## LiNbO3-type magnesium metasilicate, under 4.5 GPa
rMS-RPBEl results
volume: 8.4 Å³ per atom
expt.: MgSiO3 (Pbca) at ambient pressure: volume = 10.39 Å³/atom (diffraction)

## InGa2P2As (space group I-4m2), at 6 GPa
DFT-r2SCAN results
volume: 21.3 Å³ per atom

## MnYSi (space group P4/nmm)
optB88-vdW results
net moment: 0.62 μB per atom

## Pb3Mg2S4Se (space group R3m)
N12-SX results
calculated smallest direct gap: 2.127 eV

## Au6Cs2Se3S (space group Cm)
optPBE-vdW results
calculated smallest direct gap: 2.142 eV

## Au9Pt2Li (space group P-3m1)
HISS results
calculated band gap: 0.00 eV

## GaZnN2 (space group P-4m2)
DFT-PBEsol results
volume: 11.5 Å³ per atom

## K3SH (space group Pm-3m)
DFT-r2SCAN results
lowest optical phonon at the zone centre (negative if imaginary): 35.41 cm⁻¹

## copper selenophosphate (space group P-43m)
HSE03 results
calculated band gap: 0.00 eV
expt.: Cu3PSe4 (Pmn21): band gap = 1.35 eV (optical band gap)

## Pb5S3Se2 (space group R-3m), under uniaxial strain of -4.5% in the [0001] direction
DFT (LDA) results
energy relative to the unstrained cell: 8.369 meV/atom
uniaxial stress, positive in tension: -2.116 GPa

## Be4CdS2Se3 (space group Imm2), under uniaxial strain of +3% in the [010] direction
DFT-PBEsol results
volume: 17.9 Å³ per atom

## lead telluride (space group P63/mmc), +2.4% biaxial strain parallel to (11-20), zero out-of-plane strain
DFT-r2SCAN results
mean distance to the nearest neighbour: 3.338 Å
shortest distance from Pb to its first shell of neighbours: 3.338 Å
longest distance from Pb to its first shell of neighbours: 3.349 Å

## V4Mo (space group R-3m)
TM results
density of states within about 0.2 eV of the Fermi level: 1.442 states/eV per atom

## ZnHfSc2 (space group P4/mmm)
rev-vdW-DF2 results
volume: 20.7 Å³ per atom

## RhAgCs2Cl6 (space group P-3m1)
DFT-r2SCAN results
calculated band gap: 1.67 eV

## Sn3TiO8 (space group Immm)
rigid-ion Morse (force field) results
volume: 11.6 Å³ per atom

## AlGa7S8 (space group P3m1), under uniaxial strain of -0.5% in the [11-20] direction
HSE06+D3(BJ) results
volume: 20.8 Å³ per atom

## GaSb (space group Fm-3m)
r²SCAN+rVV10 results
remark: doubtful: it includes the strain energy of another functional's geometry
energy of formation: 0.05 eV per atom
expt.: GaSb (F-43m): formation enthalpy = -41.8 kJ/mol (298 K)

## Zr2PdNiZn2In2 (space group P-4m2)
DFT-PBEsol results
remark: without LO-TO splitting
top optical phonon: 225 cm⁻¹

## WSrRa2O6 (space group C2/m)
DFT-PBEsol results
remark: without LO-TO splitting
top optical phonon: 798 cm⁻¹

## GaMn (space group Cmcm), +1.2% [100]/[010] shear strain
DFT-r2SCAN results
mean distance to the nearest neighbour: 2.544 Å
shortest distance from Mn to its first shell of neighbours: 2.544 Å
longest distance from Mn to its first shell of neighbours: 3.033 Å

## CoRh2Mo3 (space group P-6m2)
DFT-r2SCAN results
lattice constant a: 2.731 Å
lattice constant c: 13.09 Å
density: 10.85 g/cm³
mean distance to the nearest neighbour: 2.674 Å
shortest distance from Rh to its first shell of neighbours: 2.726 Å
longest distance from Rh to its first shell of neighbours: 2.731 Å

## titanium(III) sulfide (space group R-3m)
SCAN results
density of states within about 0.2 eV of the Fermi level: 0.429 states/eV per atom

## MgAg2HfTe4 (space group I-42m)
evGW@r²SCAN results
calculated band gap: 2.38 eV